DFT results

hybrid DFT (HSE06) predicts that LiNiN (space group P21/c, no. 14) has a computed VBM–CBM gap of 1.5 eV.

DFT (r2SCAN) gives YRh2B (space group P6222, no. 180) a computed VBM–CBM gap of 0.0 eV.

DFT (r2SCAN) predicts that Pd2B (space group Pnnm, no. 58) has a computed VBM–CBM gap of 0.0 eV.

Measurements on RbBr (Fm-3m) find a band gap of 7.2 eV. r2SCAN+rVV10 gives RbBr (rubidium bromide) (space group P63/mmc, no. 194) a computed VBM–CBM gap of 4.5 eV.